Computed values

Q: What does r2SCAN give for Hg3GeS2Se2 in Cmmm, no. 65 (at the lattice parameters of Pb3GeS2Se2)?
A: The theoretical band gap is 0.00 eV.

Q: What does HSE06@PBE give for KBe2BO3F2 in R32, no. 155?
A: The theoretical smallest direct gap is 8.163 eV.
In the lab, KBe2BO3F2 (R32) shows an optical gap of 8.43 eV (UV absorption edge).

Q: What does PET-OMat-S (machine-learned potential) give for ordered Sn0.5Ge0.25Si0.25 in R-3m, no. 166 ((11-20) in-plane biaxial strain of +2.4%)?
A: The volume is 29.9 Å³/atom.

Q: What does HSE06 give for MgBeMn4Se6 in P3m1, no. 156?
A: The largest spin moment on one atom is 4.545 μB.

Task: estimate the r2SCAN result for LiFeS2 in I41/amd, no. 141.
Answer: density of states within about 0.2 eV of the Fermi level 0.410 states/eV per atom, spin polarisation near the Fermi level -25.68 % and largest spin moment on one atom 3.008 μB

Task: estimate the r2SCAN result for YSc3Pd8Cu4 in Immm (+0.75% uniaxial strain along [001]).
Answer: volume 15.7 Å³/atom

Q: What does HSE06 give for YIrGe2 in Cmcm, no. 63?
A: The theoretical band gap is 0.00 eV.

Q: What does TASK give for MoTlOCl4 in C2, no. 5 (under uniaxial strain of +3% in the [001] direction, other dimensions fixed)?
A: The magnetic moment is 0.14 μB/atom.